Calculated properties

With r2SCAN, we obtain for Sc2FeAl3 (R-3m) a plasma frequency of 4.22 eV, a rms Fermi velocity of 3.97 ×10⁵ m/s, a resistivity times mean free path of 11.8 ×10⁻¹⁶ Ω m², a lowest plasma frequency of 4.01 eV, a highest plasma frequency of 4.61 eV and a resistivity times mean free path along best axis of 9.18 ×10⁻¹⁶ Ω m².
With r2SCAN, we obtain for Sc2Pd5Cu (Pbam) a resistivity times mean free path along worst axis of 22.5 ×10⁻¹⁶ Ω m².
With r²SCAN shifted to the HSE06 gap + SOC, we obtain for RbK3Ag2Bi2 (Pm) a computed onset above band gap of 0.35 eV, an onset of direct absorption at 10 per μm of 1.80 eV, a direct absorption at 589 nm of 29 per μm and an efficiency of an ideal solar cell 0.5 μm thick by direct absorption of 23.0 %.
Calculations on ScTaPd2Sn2 (Pmn21) with r2SCAN yield a nearest neighbours (Ta–Pd) of 2.59 Å, a nearest neighbours (Pd–Sn) of 2.66 Å and a nearest neighbours (Sc–Pd) of 2.73 Å.
Calculations on BaSr3Pd (Pmn21) with r²SCAN+rVV10 yield a volume of 46.9 Å³/atom.
With r2SCAN, we obtain for BaPd6Sb4 (P-6m2) (remark: metallic, and in good metals electrons carry most of the heat) a bulk over shear modulus of 3.49, a longitudinal sound speed of 4.00 km/s, a transverse sound speed of 1.82 km/s, a mean sound speed of 2.05 km/s, a Debye temperature of 224 K and a minimum lattice thermal conductivity of 0.57 W/(m K).
Calculations on Pd5Ag5Au2 (C2/m) with r2SCAN yield a nearest neighbours (Pd–Ag) of 2.79 Å, a nearest neighbours (Pd–Pd) of 2.80 Å, a nearest neighbours (Ag–Ag) of 2.81 Å and a nearest neighbours (Pd–Au) of 2.82 Å.
Calculations on ScTi2Sn (Cmcm) with r2SCAN yield a colour CIELAB (L*) of 80, a colour CIELAB (a*) of 0.00, a colour CIELAB (b*) of 2 and a colour CIELAB (C*) of 2.
With r²SCAN+U, we obtain for Cs2WBrF6 (C2/m) a volume of 23.4 Å³/atom.
With r2SCAN, we obtain for CaCr4S8 (R-3m) a magnetisation of 0.43 T and a spin polarisation at Fermi level of 93 %.
Calculations on SrMgCu2Ge2 (P-3m1) with r2SCAN yield a states at the Fermi level of 0.40 per eV per atom.
Calculations on Ra4PoI5 (Immm) with r²SCAN+rVV10 yield an electrons per atom (filled shells, Po 6p) of 5.4, a band centre from the Fermi level (filled shells, Po 6p) of -3.62 eV, an electrons per atom (filled shells, I 5p) of 5.8 and a band centre from the Fermi level (filled shells, I 5p) of -5.16 eV.
With r2SCAN, we obtain for Fe4Pd5 (P63/mcm) a volume of 14.1 Å³/atom.
With r2SCAN, we obtain for NbMnRhGa (F-43m) a nearest neighbours (Mn–Ga) of 2.68 Å, a nearest neighbours (Nb–Mn) of 2.68 Å and a nearest neighbours (Nb–Rh) of 2.68 Å.
Calculations on Y2ScTe (Amm2) with r²SCAN+rVV10 yield a resistivity times mean free path along worst axis of 107 ×10⁻¹⁶ Ω m².
Calculations on RaCd2P2 (P-3m1) with r²SCAN+rVV10 yield a nearest neighbours (Cd–P) of 2.67 Å and a nearest neighbours (Ra–P) of 3.33 Å.
With r²SCAN+U, we obtain for Sr2ScWO6 (P-1) an electron mass (along c) of 0.56 m_e and an electron mass (along [111]) of 0.58 m_e.
Calculations on Ti9O2N4 (P-3c1) with r2SCAN yield a bulk modulus of 231 GPa.
Calculations on Cs2NaDyCl6 (Fm-3m) with r²SCAN+rVV10 yield an electron density of states mass of 3.5 m_e, an effective density of conduction states at 300 K of 1.6e+20 per cm³, a distance to the next conduction band of 0.00 eV, a hole mass of 2.4 m_e, a hole density of states mass of 8.9 m_e and an effective density of valence states at 300 K of 6.6e+20 per cm³.
Calculations on KEuP3O9 (P-6c2) with r2SCAN yield a gap slope with pressure of -18.6 meV/GPa, a computed gap slope with log volume of 0.78 eV, a computed least direct gap slope with log volume of 0.76 eV, a log moment slope with log volume of 0.00 and a hydrostatic bulk modulus of 41.6 GPa.
Calculations on K2AgPaSe4 (P2/m) with r²SCAN+rVV10 yield an electron density of states mass of 13 m_e, an effective density of conduction states at 300 K of 1.1e+21 per cm³, a distance to the next conduction band of 0.03 eV, a hole mass of 1.0 m_e, a hole density of states mass of 1.4 m_e and an effective density of valence states at 300 K of 4.1e+19 per cm³.
Calculations on LiCuPaS3 (P21/m) with r2SCAN yield an energy of formation of -1.41 eV/atom.
Calculations on Sr2Ir(OH)8 (P21/c) with r2SCAN yield a volume of 9.5 Å³/atom. Measurements on it find a volume of 9.55 Å³/atom (296 K, diffraction).
Calculations on Sr2Mg2Cu (C2/c) with r2SCAN yield an interband ε2 (3 eV) of 4.6 and an interband ε2 (5 eV) of 2.1.
Calculations on Y3HfPd12 (P4/mmm) with r2SCAN yield a mean Bader basin volume (Y) of 13.2 Å³, a mean Bader basin volume (Hf) of 12.5 Å³ and a mean Bader basin volume (Pd) of 18.1 Å³.
Calculations on YBiO3 (R3c) with HSE06 yield a computed band gap of 4.30 eV. In experiments on YBiO3 (defective fluorite-type cubic, Fm-3m), the smallest direct gap is 3.6 eV (film, spectroscopic ellipsometry and optical transmission).
With r2SCAN, we obtain for Zr2NiPdSn2 (Pm) an electrons per atom (filled shells, Zr 4d) of 3.0, a band centre from the valence band top (filled shells, Zr 4d) of -2.05 eV, an electrons per atom (filled shells, Ni 3d) of 8.8, a band centre from the valence band top (filled shells, Ni 3d) of -2.13 eV, an electrons per atom (filled shells, Pd 4d) of 9.2 and a band centre from the valence band top (filled shells, Pd 4d) of -3.90 eV.
Calculations on Au3Zn2Sn2 (C2/m) with r2SCAN yield a width of hyperbolic range of 0.00 eV and a mean interband ε2 from 800 to 2500 nm of 50.
With r2SCAN, we obtain for Nb2C (Pbcn) an elastic constant (C44) of 104 GPa, an elastic constant (C55) of 126 GPa and an elastic constant (C66) of 126 GPa.
With r2SCAN, we obtain for the 57Fe Mössbauer spectrum of Heusler Fe2TiGe an isomer shift against α-iron (Fe) of 0.23 mm/s and a quadrupole splitting (Fe) of 0.00 mm/s.
Calculations on K2H2Se (C2/c) with r2SCAN yield a r2SCAN gap without the coupling of 4.02 eV.
With HSE06, we obtain for In4AlS6 (Cc) a computed band gap of 0.00 eV.